GdY5Ag4Al2 (I4/mmm) by DFT (r2SCAN) => net magnetic moment μ 0.6 μB/atom
Mg2V2IBr7 (Cm) by HISS (remark: not the ground state) => net magnetic moment μ 0.5 μB/atom
ZnNiO2 (Pmmm) by DD-r2SCANH => net magnetic moment μ 0.0 μB/atom
CuAl2-type Fe2B, at 8 GPa by hybrid DFT (HSE06) => net magnetic moment μ 1.7 μB/atom; vs measured: Fe2B (I4/mcm) at ambient pressure: saturation moment per atom 1.27 μB (extrapolated to 0 K)
LaMn2AlGaGe (P4mm) by DFT (r2SCAN) (remark: doubtful: it relaxed to a cell whose proportions differ from the given one's by over 8%) => net magnetic moment μ 1.0 μB/atom
Ba2Fe2OS2F2 (I4/mmm) by hybrid DFT (HSE06) => net magnetic moment μ 0.9 μB/atom
MoN2F4 (P-1), at 1 GPa by rVV10 => net magnetic moment μ 0.3 μB/atom
ilmenite NiTiO3 (R-3), uniaxially strained by +4.5% along [1-100], zero transverse strain by r2SCAN0 (remark: not the ground state) => net magnetic moment μ 0.4 μB/atom; vs measured: unstrained NiTiO3 (R-3): saturation moment per atom 0.446 μB (in a saturating field, 1.5 K, pulsed-field magnetisation)